AsBa₃ISe₂Sr [Pm, #6] | DFT-PBEsol | volume: 35.8 Å³/atom
gold(I) bromide [I4₁/amd, #141] | DFT-r2SCAN | volume: 29.4 Å³/atom; vs measured: volume = 27.85 Å³/atom (diffraction)
Mo₃Se₇TaTe [P3m1, #156], pressurized to 3 GPa | rVV10 | volume: 21.1 Å³/atom
CdPb₂Sn₂Te₅ [P3m1, #156] | DFT-r2SCAN | volume: 34.7 Å³/atom